Simulation summary

According to GGA-PBEsol, C₈Si₇Zr in P3m1 has an average volume per atom of 11.0 Å³ per atom. According to vdW-DF, C₃N₃Nb₄Ta₂ in P3m1 has an E_form of -0.95 eV/atom. According to r²SCAN, zinc-blende OZn has a calculated lowest direct bandgap of 1.118 eV. Measurements on it find a band gap of 3.27 eV (zinc blende). At the HSE level, diamond-cubic Ge in Fd-3m (at 3 GPa) shows a calculated lowest direct bandgap of 0.605 eV. According to r²SCAN, WMoN2 in Pmma has a unit-cell parameter a of 5.735 Å, a lattice parameter b of 2.847 Å, a lattice parameter c of 4.931 Å, a density of 12.70 g/cm3 and an average nearest-neighbor distance ⟨d_NN⟩ of 2.172 Å. According to DFT-LDA, MnBiTe3 in C2/m (+1.5% shear strain between [001] and [010]) (remark: doubtful) has a density of states within about 0.2 eV of the Fermi energy of 0.250 states/eV per atom. According to GGA-PBEsol, Bi2Se3 in Pnma (at 6 GPa) (remark: doubtful) has a m_h* (harmonic average over directions) of 0.460 mₑ. Experimentally, Bi2Se3 (R-3m) at ambient pressure has a hole mass of 0.12 m_e. According to PET-MAD-S 1.6+D3(BJ) (machine-learned potential), ordered W₀.₇₅Mo₀.₂₅Se₂ in Imm2 (-1% biaxial strain in the (010) plane) has an average volume per atom of 20.4 Å³ per atom. According to GGA-PBEsol, a 2D sheet of O₄TiV (remark: doubtful) has a magnetization M of 0.17 μB/atom. At the GGA-PBEsol level, CdCoO₂ in P4̄m2 (+0.5% uniaxial strain along [110]) shows a unit-cell parameter a of 3.351 Å, a lattice parameter c of 4.791 Å, a density of 6.278 g/cm3, an average nearest-neighbor distance ⟨d_NN⟩ of 1.998 Å, a shortest Cd–neighbor distance in the first coordination shell of 2.211 Å and a maximum distance from Cd to its first-shell neighbors of 2.211 Å. According to DFT-LDA, ordered Hf₀.₅Ti₀.₅Si₀.₅Ge₀.₅O₄ in I4̄m2 has an average volume per atom of 10.4 Å³ per atom. According to GGA-PBEsol, Pb2HfZrO6 in P4/mmm has a density of 9.228 g/cm3, an average nearest-neighbor distance ⟨d_NN⟩ of 2.228 Å, a unit-cell parameter a of 5.834 Å, a lattice parameter c of 4.125 Å and an average nearest-neighbor distance at the 6-coordinate Zr site of 2.070 Å. At the r²SCAN level, Cs2AuAsI6 in P4/mmm shows a density of 5.320 g/cm3, an average nearest-neighbor distance ⟨d_NN⟩ of 3.109 Å, a unit-cell parameter a of 5.743 Å, a lattice parameter c of 12.29 Å and an average nearest-neighbor distance at the 6-coordinate As site of 2.873 Å. According to r²SCAN, Br₆Cs₂TiW in P3̄m1 (remark: doubtful) has a density of states within about 0.2 eV of the Fermi energy of 0.292 states/eV per atom. At the GGA-PBE level, As₂CdO₆ in P3̄1m (on the lattice of MnAs2O6) shows a lowest q = 0 optical phonon frequency ν_opt (minus sign if imaginary) of 132.7 1/cm. According to GGA-PBE, CNa₄S₆Si in C2 (remark: doubtful) has a m_h* (harmonic average over directions) of 1.766 mₑ. According to r²SCAN, GeSi2 in Imm2 (-0.8% biaxial strain in the (001) plane) has a lowest q = 0 optical phonon frequency ν_opt (minus sign if imaginary) of 108.9 1/cm. According to GGA-PBE, NbO₄V in Pmma has an average volume per atom of 17.9 Å³ per atom. According to AM05, ordered AlP₀.₂₅As₀.₇₅ in Cm (on the lattice of Ga4PAs3) (remark: doubtful) has an effective mass of electrons of 0.32 mₑ. At the HSE level, MgCd4Se2Te3 in I-4m2 shows a calculated band gap E_g of 1.65 eV. According to MACE-MPA-0 (machine-learned potential), AuCuIn₈ in C222 has an average volume per atom of 24.8 Å³ per atom. According to GGA-PBEsol, ordered Sn₀.₂₅Si₁.₇₅GeC in P3m1 (at 20 GPa) (remark: doubtful: the cells may differ in a second way, such as a distortion that only some of them made, so their differences needn't come from the stated change) has a relative volume change of -14.95 %. According to HSE06@PBE, cubic perovskite AlLaO₃ has a calculated band gap E_g of 5.17 eV. Experiment gives AlLaO3 (perovskite, R-3c) a band gap of 5.6 eV. According to revPBE, rock-salt NSc has an average volume per atom of 11.6 Å³ per atom. Experimentally, it has a volume of 11.46 Å³/atom (diffraction).